compound & space group & case & theory & remark & result & measured \\
\hline
Pd$_6$Au$_5$In & Immm & - & r²SCAN & - & computed VBM–CBM gap 0.00 eV & - \\
Ca$_6$Si$_2$SO & C2/m & - & MACE-MPA-0+D3(BJ) (machine-learned potential) & - & E$_{form}$ -1.29 eV atom⁻¹ & - \\
In$_8$Sn$_3$ & C2/m & (100) facet, 10.2 Å thick layer & GAM & - & electronic density of states near the Fermi level (within about 0.2 eV) 0.455 states/eV per atom & - \\
ScZr$_2$Zn$_3$ & P4/mmm & - & r²SCAN & - & unit-cell parameter a 3.309 Å; c lattice constant 10.06 Å; ρ$_{calc}$ 6.386 g/cc; average nearest-neighbor distance 2.869 Å; shortest interatomic distance 2.857 Å & - \\
Nb$_9$Te$_{16}$Se$_2$ & Cm & well-separated dopants & HSE12 & doubtful: it includes the strain energy of another functional's geometry & pairwise interaction energy ΔE$_{int}$ (positive = repulsive) -0.089 eV & - \\
PbHfO$_3$ & R$\bar{3}$ & (11$\bar{2}$0) facet, 11.3 Å thick layer & HSE06 & - & computed minimum direct band gap 4.501 eV & bulk PbHfO3 (perovskite, Pbam): band gap = 3.4 eV (optical measurement) \\
CaYRh2 & P4/mmm & (110) surface, 9.5 Å film & PBEsol & - & surface energy γ 1.33 J/m^2 & - \\
Ti2W & I4/mmm & neutral B interstitial, 27-atom cell, Ti-rich & HSE06 & doubtful: it includes the strain energy of another functional's geometry & formation energy E$_f$ -0.60 eV & - \\
Mg$_6$Ir$_2$Rh & P$\bar{3}$m1 & (0001) facet, 8.4 Å thick layer & vdW-DF2 & - & electronic density of states near the Fermi level (within about 0.2 eV) 0.427 states/eV per atom & - \\
BaCaSbBr & R-3m & neutral Sb interstitial, 32-atom cell, from the pure elements & SevenNet-0 (machine-learned potential) & - & formation energy E$_f$ -0.14 eV & - \\
Zr$_2$PdNi$_3$Al$_2$ & P3m1 & Ni$_{\mathrm{Al}}$[0] (next to 6 Ni), simulation box of 32 atoms & optPBE-vdW & - & electronic density of states near the Fermi level (within about 0.4 eV) 0.670 states/eV per atom & - \\
ordered Ge$_{0.5}$Si$_{0.5}$O$_2$ & Cmmm & (010) facet, 9.2 Å thick layer & GW (G₀W₀@r2SCAN) & - & computed minimum direct band gap 5.489 eV & - \\
FrAgS & Cmcm & (010) facet, 13.7 Å thick layer & r²SCAN & - & conduction band minimum below the vacuum level 1.89 eV & - \\
LaIn$_2$S$_4$ & Cmmm & - & r²SCAN & - & computed VBM–CBM gap 0.00 eV & - \\
La$_2$Sb & P4/nmm & (101) facet, 16.4 Å thick layer & LDA & - & electronic density of states near the Fermi level (within about 0.2 eV) 1.327 states/eV per atom & - \\
ordered Mg$_{0.4}$Cd$_{0.4}$Zn$_{0.2}$S & Cm & (010) facet, 8.0 Å thick layer & SevenNet-l3i5 (machine-learned potential) & - & surface energy γ 0.46 J/m^2 & - \\
Pt$_2$Te$_3$ & C2/m & Li$_{\mathrm{Pt}}$ (next to 3 Pt and 3 Te), site fraction 1/12 & r2SCAN+rVV10 & - & unit-cell parameter a 6.989 Å; unit cell dimension b 4.032 Å; c lattice constant 17.20 Å; mean distance between the dopant and its 6 nearest neighbours 2.738 Å; ΔV$_{atom}$/V$_{atom}$ -0.035 % & - \\
Cd$_6$SSe$_2$Te$_3$ & C222 & - & r²SCAN & - & unit-cell parameter a 6.317 Å; unit cell dimension b 18.93 Å; c lattice constant 6.281 Å & - \\
Pd$_3$Sn & I4/mmm & (100) facet, 8.1 Å thick layer & rev-vdW-DF2 & doubtful: it includes the strain energy of another functional's geometry & surface energy γ 1.56 J/m^2 & - \\
RaF$_2$ & Fm$\bar{3}$m & (110) facet, 6.7 Å thick layer & HSEsol & - & conduction band minimum below the vacuum level 0.84 eV & - \\
PtPd9Sn2 & P4/mmm & In substituting for Sn, 1 in 4 & r2SCAN+SOC & doubtful: it includes the strain energy of another functional's geometry & ΔE$_{sub}$ -0.08 eV & - \\
MgZrTa2O8 & P2 & neutral O vacancy (site 1 of 4), 24-atom cell, from the pure elements & r²SCAN & - & formation energy E$_f$ 7.03 eV & - \\
BaSe3 & Cmcm & S substituting for Se (4-fold site), 16.7% S & HSE06 & - & computed widest gap in the density of states around E$_F$ 1.317 eV; computed HOMO-LUMO gap 1.317 eV & undoped BaSe3 (P-421m): band gap = 1.6 eV (powder, optical absorption edge) \\
HfTaS2Se2 & C2/m & substitutional bromine on the sulfur site (Br_S), 1 in 12 & PET-MAD-S 1.6 (machine-learned potential) & doubtful: it includes the strain energy of another functional's geometry & ΔE$_{sub}$ 0.04 eV & - \\